{"formula": "SnSr2Se5", "sg": "P21212", "xc": "BEEF-vdW", "E_form [eV per atom]": -1.21}
{"formula": "tetragonal PbTiO3", "sg": "P4mm", "measured": "formation enthalpy = -1195 kJ/mol, or -2.4765 eV/atom (298 K)", "xc": "GGA-PBEsol", "E_form [eV per atom]": -2.38}
{"formula": "SnIrZr", "sg": "P-62c", "xc": "SCAN", "E_form [eV per atom]": -0.94}
{"formula": "rhombohedral antimony(III) iodide", "measured": "formation enthalpy = -100 kJ/mol (at 298 K)", "xc": "BLYP", "remark": "it relaxed far from the starting structure", "E_form [eV per atom]": -0.37}
{"formula": "α-BIBO", "xc": "r2SCAN+rVV10, corrected for spin-orbit coupling", "E_form [eV per atom]": -2.29}
{"formula": "geikielite (MgTiO3)", "sg": "R-3", "measured": "formation enthalpy = -1576.2 kJ/mol", "xc": "r2SCANh", "E_form [eV per atom]": -3.27}
{"formula": "cubic Laves phase Mo2Zr", "measured": "formation enthalpy = -17.4 kJ/mol (powder, high-temperature direct synthesis calorimetry)", "xc": "SCAN", "E_form [eV per atom]": -0.14}
{"formula": "MnP-type PdGe", "sg": "Pnma", "xc": "r2SCAN0", "E_form [eV per atom]": -0.52}
{"formula": "full-Heusler GaFeCo2", "measured": "formation enthalpy = -103.2 kJ/mol, or -0.2674 eV/atom (powder, 298 K, high-temperature direct synthesis calorimetry)", "xc": "MS2", "E_form [eV per atom]": -0.29}
{"formula": "SrHI3O9", "sg": "P21/c", "xc": "PBE0", "E_form [eV per atom]": -0.79}
{"formula": "β-triniobium octabromide", "xc": "BLYP", "remark": "it relaxed far from the starting structure", "E_form [eV per atom]": -0.97}
{"formula": "half-Heusler SnPtTi", "xc": "HSEsol", "E_form [eV per atom]": -1.00}
{"formula": "cubic CsSnCl3", "sg": "Pm-3m", "xc": "vdW-DF3-opt2", "E_form [eV per atom]": -1.63}
{"formula": "shcherbinaite (divanadium pentoxide)", "measured": "formation enthalpy = -1550 kJ/mol (298 K, Kubaschewski thermochemical tables)", "xc": "HSE06 hybrid DFT", "E_form [eV per atom]": -2.35}
{"formula": "CdSc2S4", "sg": "Fd-3m", "xc": "rVV10", "E_form [eV per atom]": -1.64}
{"formula": "chalcopyrite silver gallium disulfide", "measured": "formation enthalpy = -302.8 kJ/mol (298 K, EMF)", "xc": "vdW-DF-cx", "E_form [eV per atom]": -0.51}